DFT results

At the PET-OMat-S (machine-learned potential) level, In$_3$AuPd [P2/c] (SL with (m, n) = (2, 2)) shows a V/N of 22.1 Å³ per atom.

At the DFT-PBEsol level, Ag$_2$Y$_2$SiGe [P$\bar{3}$m1] (SL with (m, n) = (2, 2)) shows a V/N of 20.3 Å³ per atom.

According to SevenNet-0 (machine-learned potential), NbK$_2$Cl$_2$Br$_4$ [C2/m] has a V/N of 33.0 Å³ per atom.

In the lab, GaCo2Fe (Fm-3m) shows a volume of 11.80 Å³/atom (diffraction). At the DFT-PBEsol level, Heusler GaCo$_2$Fe shows a V/N of 11.2 Å³ per atom.